Calculated properties

compound, symmetry, case, measured, functional, remark, result
trigonal magnesium zinc oxide Mg2ZnO3, P-3m1, +1.2% biaxial strain in the (0001) plane ({111} of the parent cubic lattice), -, LDA, -, calculated widest band gap in the vicinity of the Fermi level 3.250 eV; calculated energy gap between occupied and unoccupied states 3.250 eV
Ge2SiN4, Imma, -, -, GGA-PBE, -, calculated widest band gap in the vicinity of the Fermi level 2.320 eV; calculated energy gap between occupied and unoccupied states 2.320 eV
SnGeO4, Pnc2, "neutral Sn-on-Ge antisite, 24-atom cell", -, GGA-PBE, -, calculated widest band gap in the vicinity of the Fermi level 1.426 eV; calculated energy gap between occupied and unoccupied states 1.426 eV
tetragonal ordered Zr0.5Hf0.5O2, I-4m2, "bismuth substituting for hafnium, 1 of 5 replaced", -, HSE06@PBE, -, calculated widest band gap in the vicinity of the Fermi level 3.191 eV; calculated energy gap between occupied and unoccupied states 0.962 eV; total spin magnetic moment of the cell 1 μB; max. atomic spin moment ms 0.175 μB
zinc-blende HfC, F-43m, "Ga substituting for Hf, 1 in 16", -, GGA-PBE, -, calculated widest band gap in the vicinity of the Fermi level 0.263 eV; calculated energy gap between occupied and unoccupied states 0.000 eV
ScGa2AlN4, P3m1, "Zr substituting for Sc, 1 in 4", -, GGA-PBEsol, -, calculated widest band gap in the vicinity of the Fermi level 2.156 eV; calculated energy gap between occupied and unoccupied states 0.000 eV
1T-TiS2, -, "bismuth substituting for titanium, doped at 1 in 9, biaxially strained by +1% in the (0001) plane", "undoped TiS2 (CdI2 type, P-3m1): band gap = 0.3 eV (single crystal)", r²SCAN, -, calculated widest band gap in the vicinity of the Fermi level 0.324 eV; calculated energy gap between occupied and unoccupied states 0.000 eV
rhombohedral ordered SnS1.5Se0.5, R-3m, "antimony substituting for tin (next to 6 S), Sb doping level: 6.25%", -, r²SCAN, doubtful, calculated widest band gap in the vicinity of the Fermi level 0.822 eV
rhombohedral ordered Sc0.5Ga0.5N, R-3m, "silicon substituting for nitrogen, 1 of 14 replaced", -, LDA, -, calculated widest band gap in the vicinity of the Fermi level 0.281 eV; calculated energy gap between occupied and unoccupied states 0.000 eV
ScAl2N3, P3m1, -, -, HSEsol, -, calculated widest band gap in the vicinity of the Fermi level 4.086 eV; calculated energy gap between occupied and unoccupied states 4.086 eV
21R-SiC, -, "boron substituting for carbon (site 1 of 7), B doping level: 4.76%", "undoped SiC (21R, R3m): band gap = 2.86 eV (exciton energy gap, at 4.2 or 6 K)", GGA-PBE, -, calculated widest band gap in the vicinity of the Fermi level 1.287 eV; calculated energy gap between occupied and unoccupied states 0.000 eV
orthorhombic scandium tantalum oxide ScTaO4, Cmmm, -, -, RPBE, -, calculated widest band gap in the vicinity of the Fermi level 2.652 eV; calculated energy gap between occupied and unoccupied states 2.652 eV
tetragonal rubidium potassium tantalum oxide Rb2KTaO8, I-42m, -, -, HSE, -, calculated widest band gap in the vicinity of the Fermi level 5.427 eV; calculated energy gap between occupied and unoccupied states 5.427 eV
rhombohedral ordered Ga0.5Al1.5O3, R3, "neutral aluminum-on-gallium antisite defect, 40-atom simulation cell", "Ga0.5Al1.5O3 (alloy, R-3c): band gap = 7.88 eV (film, XPS energy-loss onset)", PBE0@PBE, -, calculated widest band gap in the vicinity of the Fermi level 7.581 eV; calculated energy gap between occupied and unoccupied states 7.581 eV
tetragonal Al3PAs2, I-4m2, "neutral aluminum-on-arsenic antisite defect, 30-atom simulation cell", -, r²SCAN, -, calculated widest band gap in the vicinity of the Fermi level 0.468 eV; calculated energy gap between occupied and unoccupied states 0.256 eV
cubic ZnS, -, "neutral zinc self-interstitial, 32-atom simulation cell", "undoped ZnS (sphalerite, F-43m): band gap = 3.54 eV (298 K)", HSE06@PBE, -, calculated widest band gap in the vicinity of the Fermi level 2.255 eV; calculated energy gap between occupied and unoccupied states 1.148 eV